DFT results

Within r²SCAN, h-RuHfP is found to have an enthalpy of formation of -1.14 eV/atom.

Within r²SCAN, KOs2O6 (Fd-3m) is found to have an enthalpy of formation of -1.31 eV/atom.

Within r2SCAN+rVV10, FeAgK2Br6 (P2_1/c) is found to have an enthalpy of formation of -1.17 eV/atom.

PtC6BiTe (P3m1) was studied in r2SCAN+rVV10, where its enthalpy of formation equals -0.06 eV/atom.

Li2ZnN2 (P42/nmc) was studied in r²SCAN, where its enthalpy of formation equals 0.13 eV/atom.

Within r2SCAN+D4, SClF8As (P2_1) is found to have an enthalpy of formation of -1.92 eV/atom.

Within r²SCAN, NdCuGa3 (I4mm) is found to have an enthalpy of formation of -0.59 eV/atom.

ScAuAl (Pnma) (no spin) was studied in r²SCAN, where its enthalpy of formation equals -0.82 eV/atom.

Within HSEsol, La2NH3 (P4_2/mcm) is found to have an enthalpy of formation of -0.97 eV/atom.

Experiment gives Y2S3 (P21/m) a formation enthalpy of -1180 kJ/mol (298 K). Within r²SCAN, yttrium sulfide (Y2S3) (Pnma) is found to have an enthalpy of formation of -2.39 eV/atom.

Within GGA-PBE, Zn3IrBa2As4 (C2/m) is found to have an enthalpy of formation of -0.57 eV/atom.

Within r2SCAN+rVV10, C4N4Se (Cmcm) is found to have an enthalpy of formation of 0.54 eV/atom.

When FeCr2S4 (Fd-3m) is measured, the formation enthalpy is -488.4 kJ/mol, or -0.7231 eV/atom (powder, 298.15 K, solid-state galvanic cell EMF). Within GGA-PBE, spinel FeCr2S4 (Fd-3m) is found to have an enthalpy of formation of -0.63 eV/atom.

Al2MgGeO6 (P-1) was studied in r²SCAN, where its enthalpy of formation equals -2.78 eV/atom.

In experiments on MnSO4 (Cmcm), the formation enthalpy is -251.2 kcal/mol, or -1.816 eV/atom (291 K). manganese sulfate (MnSO4) (I-4) was studied in r2SCAN+U, where its enthalpy of formation equals -1.78 eV/atom.

Tl4TeO5 (P2_1) was studied in r2SCAN+rVV10, where its enthalpy of formation equals -0.96 eV/atom.